Computed values

UIrAl (space group P-62m, #189), (10-10) face, 11.8 Å thin film
functional: MACE-MPA-0 (machine-learned potential)
surface energy: 1.65 J m⁻²

tetradymite-type Sb$_2$SeTe$_2$, arsenic incorporated on the antimony sublattice, 3.85% As doping
functional: TPSSh
remark: doubtful: differences from other cells or methods may come from unequal k-meshes, smearings or other settings
calculated largest spacing between adjacent energy levels near the Fermi level: 0.386 eV
calculated HOMO-LUMO gap: 0.386 eV
lab value: undoped Sb2SeTe2 (R-3m): band gap 0.34 eV (296 K, optical transmission)

KGaPo$_2$ (space group I4/mcm, #140), (101) face, 8.2 Å thin film
functional: r2SCAN meta-GGA
electron affinity χ: 3.36 eV

Mn3Ga (space group P63/mmc), (10-10) surface, 8.8 Å film
functional: DFT (PBEsol)
remark: not the ground state; doubtful
DOS within ~0.2 eV of E$_F$: 1.108 states/eV per atom
spin polarization near the Fermi level: -1.08 %
max. atomic spin moment m$_s$: 2.508 μB

tungsten(IV) chloride (WCl$_4$) (space group C2/m, #12), neutral vacancy on the chlorine sublattice (site 2 of 3), in the chlorine-rich limit, using a cell of 40 atoms
functional: HSE06 hybrid DFT
remark: doubtful: it includes the strain energy of another functional's geometry
defect formation enthalpy ΔH$_f$: 2.76 eV

SnSiGe$_2$ (space group P3m1, #156), bismuth incorporated on the tin sublattice (site 1 of 4), 1 of 12 replaced
functional: HSE06 hybrid DFT
remark: doubtful
M$_{tot}$ per cell: 0.500 μB
max. atomic spin moment m$_s$: 0.021 μB

Mg$_5$Au$_3$ (space group P6$_3$/mcm, #193)
functional: DFT (PBEsol)
remark: doubtful
DOS within ~0.4 eV of E$_F$: 0.327 states/eV per atom

ZrTi$_3$Fe$_2$As$_3$ (space group Amm2, #38)
functional: HSE06 hybrid DFT
DOS within ~0.4 eV of E$_F$: 0.371 states/eV per atom
spin polarization near the Fermi level: -14.42 %
max. atomic spin moment m$_s$: 2.831 μB

mercuric cyanamide (HgCN$_2$) (space group P2$_1$/c, #14), arsenic incorporated on the nitrogen sublattice (3-fold site), 1 of 16 replaced
functional: rVV10
cell parameter a: 5.546 angstrom
cell parameter along the b axis: 7.176 angstrom
c-axis lattice parameter: 7.242 angstrom
average distance from the dopant site to its nearest neighbor: 1.905 angstrom
volume change per atom: 7.304 %

ScHf$_2$Zr$_4$ (space group R-3m, #166)
functional: HSE06 hybrid DFT
remark: doubtful: it includes the strain energy of another functional's geometry
E$_{form}$: 0.01 eV atom⁻¹

Y$_2$RhAl$_4$Ge$_2$ (space group I4/mmm, #139), (100) face, 4.2 Å thin film
functional: HISS
DOS within ~0.2 eV of E$_F$: 0.416 states/eV per atom

Au5In2 (space group C2/c), (100) surface, 13.1 Å film
functional: HSE06 hybrid DFT
work function: 4.47 eV